Computed values

InSb-IV (#63), -1.2% [001] uniaxial strain; r2SCAN meta-GGA (remark: doubtful: it relaxed to a cell whose proportions differ from the given one's by over 8%); V/N: 28.5 Å³ per atom [experiment: unstrained InSb (F-43m): volume 34.12 Å³/atom (diffraction)]
Rb2SeCl6 (Fm-3m); DSH; computed smallest direct gap: 4.558 eV
Ti3SnH (#221); BEEF-vdW; average DOS within approximately ±0.2 eV of the Fermi level: 1.233 states/eV per atom
Mg2Cd4ZnS7 (#160); r2SCAN meta-GGA; m_e*: 0.21 m₀
RbNaZn2P2 (#164); GGA-PBEsol; bulk modulus B: 43 GPa
CsNa2Bi (Pmmn); r2SCAN meta-GGA; computed smallest direct gap: 0.415 eV
TiTaSi2 (#71); MACE-MPA-0 (machine-learned potential); bulk modulus B: 165 GPa
CdHg3S2Te2 (R3m); PET-MAD-S 1.6 (machine-learned potential); V/N: 30.6 Å³ per atom
Rb2P5N (#69); PBEsol+D3(BJ) (remark: doubtful: it includes the strain energy of another functional's geometry); enthalpy of mixing ΔH_mix from the I4/mcm end members RbN3 and RbP3: 12.10 meV/atom
V5Ni (#65), under 4.5 GPa pressure; GGA-PBEsol; average DOS within approximately ±0.2 eV of the Fermi level: 1.179 states/eV per atom
CsCdClBr2 (#11); HSE06 hybrid DFT; computed smallest direct gap: 4.380 eV
CrZrCN (#160); r2SCAN meta-GGA (remark: not the ground state); V/N: 10.9 Å³ per atom
Mg3Y6Al2In (Immm); vdW-DF2; computed energy gap: 0.00 eV
MgTiAg4 (#65); r2SCAN meta-GGA; V/N: 17.1 Å³ per atom
Si-III; spline MEAM (force field) (remark: without LO-TO splitting); highest Γ-point phonon frequency: 575 1/cm [experiment: Si (diamond cubic, Fd-3m): highest zone-centre phonon 520 cm⁻¹ (single crystal, micro-Raman)]
Hf2MoAu (#225); HSE06 hybrid DFT; computed energy gap: 0.00 eV